First-principles data

According to r²SCAN, a neutral vacancy on the O sublattice (V_{O}) (site 3 of 4) in ScInSi2O7 (C2, #5) (33-atom cell) has an average nearest-neighbor outward relaxation at the defect site of -0.328 angstrom and a largest displacement magnitude among host-lattice atoms of 0.329 angstrom. According to GGA-PBE, a neutral vacancy on the Si sublattice (V_{Si}) (site 3 of 6) in Si6CGe5 (P3m1, #156) (36-atom cell) has a density of states within about 0.4 eV of the Fermi energy of 0.197 states/eV per atom. According to GGA-PBE, Pd2Pt4Ge3 (Amm2, #38) has an atomic volume of 15.7 Å^3/atom. According to GGA-PBEsol, Mg3SbAs (Cmme, #67) has an atomic volume of 25.9 Å^3/atom. According to GGA-PBE, Co4Al3Fe (Im-3m, #229) has a VRH shear modulus G of 84.50 GPa, a VRH-averaged elastic modulus E of 220.2 GPa, a highest Γ-point phonon frequency of the simulation cell of 386.0 cm-1, a largest atomic spin magnetic moment of 2.666 μ_B and an energy relative to the composition-weighted average of CoFe and CoAl in their Pm-3m forms of 6.680 meV per atom. At the GGA-PBE level, InGaAlP3 (P3m1, #156) (remark: without LO-TO splitting) shows an ω_max(Γ) of 425 cm-1. At the GGA-PBEsol level, rutile WO2 (P42/mnm) shows an atomic volume of 11.0 Å^3/atom. In the lab, WO2 (P21/c) shows a volume of 11.09 Å³/atom (diffraction). According to SevenNet-l3i5 (machine-learned potential), orthorhombic NiGe has an atomic volume of 13.6 Å^3/atom. In the lab, it shows a volume of 13.40 Å³/atom (diffraction). At the SevenNet-l3i5 (machine-learned potential) level, Al8As7P (P3m1) shows a formation energy of -0.51 eV/atom. At the r²SCAN level, TiNb5CrWC4 (Pm) (remark: doubtful: it includes the strain energy of another functional's geometry) shows an energy relative to the composition-weighted average of TiNb5W2C4 and TiNb5Cr2C4 in their Pm forms of 8.925 meV per atom. At the GGA-PBEsol level, a neutral vacancy on the Pb sublattice (V_{Pb}) (next to 2 S and 4 Se) in Pb3S2Se (I4/mmm, #139) (30-atom cell) shows an average nearest-neighbor outward relaxation at the defect site of 0.066 angstrom and a largest displacement magnitude among host-lattice atoms of 0.088 angstrom. At the MACE-MPA-0 (machine-learned potential) level, the MoPt2-type VNi2(100) surface (7.5 Å film) shows a specific surface energy of 2.65 J/m2. According to DFT-LDA, YScInN3 (I4mm, #107) (remark: doubtful) has a me* of 0.26 m_e. According to SevenNet-0 (machine-learned potential), CsKSe (F-43m, #216) has a VRH shear modulus G of 4.05 GPa, a VRH-averaged elastic modulus E of 11.06 GPa, an elastic stiffness coefficient c11 of 23.33 GPa, an elastic stiffness coefficient c12 of 8.85 GPa, an elastic stiffness coefficient c44 of 2.69 GPa and a ν (Hill average) of 0.365. At the r2SCAN+D3(BJ) level, ScHO2 (Cmc21, #36) (remark: doubtful) shows a me* of 1.72 m_e. At the GGA-PBE level, the TeO2(101) surface (P43212, #96) (8.1 Å film) shows an ionization energy of 6.02 eV. At the r²SCAN level, Ga substituting for Al (next to 1 As and 3 Sb) in Al3BiAsSb (P3m1) (1 in 12) shows an a of 4.290 angstrom, a c-axis lattice parameter of 10.53 angstrom, a mean distance between the dopant and its 4 nearest neighbours of 2.598 angstrom and a ΔV/V (per-atom volumes) of -0.165 %. According to SevenNet-l3i5 (machine-learned potential), Sn on a lattice site (Sn_{In}) (site 1 of 4) in In (I-43m, #217) (1 in 29) has a substitution energy of 0.14 eV. According to HSE06+D3(BJ), the (11-20) surface of Al2GaP2As (P3m1) (7.9 Å film) has a calculated Eg (direct) of 2.183 eV. At the GGA-PBE level, the (001) surface of Al2Cu (C2/m) (9.0 Å film) shows a work function φ of 4.12 eV. At the GFN1-xTB (tight binding) level, Ga2Al2NAs2P (Pm, #6) shows an atomic volume of 19.9 Å^3/atom. According to HSE06@PBE, the (010) surface of Cd2SnO4 (Pbam) (15.2 Å film) has an EA of 5.38 eV. At the GGA-PBEsol level, VTaC2 (P-6) shows a density of states within about 0.4 eV of the Fermi energy of 0.489 states/eV per atom. At the GGA-PBE level, Zr replacing Nb (Zr_{Nb}) (site 1 of 2) in HfNbAlC (P-6m2, #187) (8.33% Zr) shows a density of states within about 0.4 eV of the Fermi energy of 0.324 states/eV per atom. According to PET-OMat-S (machine-learned potential), Hf2TaC3 (Immm, #71) has an incompressibility of 257 GPa. At the r²SCAN level, a neutral vacancy on the C sublattice (V_{C}) (next to 3 Nb and 3 Ta) in HfTa2Nb2C5 (Cm, #8) (30-atom cell) shows an average nearest-neighbor outward relaxation at the defect site of 0.115 angstrom and a largest displacement magnitude among host-lattice atoms of 0.129 angstrom. At the GGA-PBEsol level, CoCu5 (P2/m, #10) shows a closest atom–atom distance of 2.473 angstrom. According to HSE06@PBE, the SnSi3(100) surface (C2/m, #12) (13.2 Å film, hydrogen-capped) has a calculated Eg (direct) of 1.472 eV. At the GGA-PBEsol level, a neutral vacancy on the Ge sublattice (V_{Ge}) in chalcopyrite ZnGeAs2 (32-atom cell, from the pure elements) shows an E_form of 2.89 eV. According to rev-vdW-DF2, beta-MnB has a magnetization M of 0.87 μB/atom. In experiments on it, the saturation moment per atom is 0.96 μB (extrapolated to 0 K). According to RPBE, Al3As2P (Cmc21, #36) has an atomic volume of 23.2 Å^3/atom. According to HSEsol, Fe replacing Mo (Fe_{Mo}) in MoSe2 (P63/mmc, #194) (under -3% of biaxial strain in the (0001) plane, 1 in 8) has a largest atomic spin magnetic moment of 2.999 μ_B.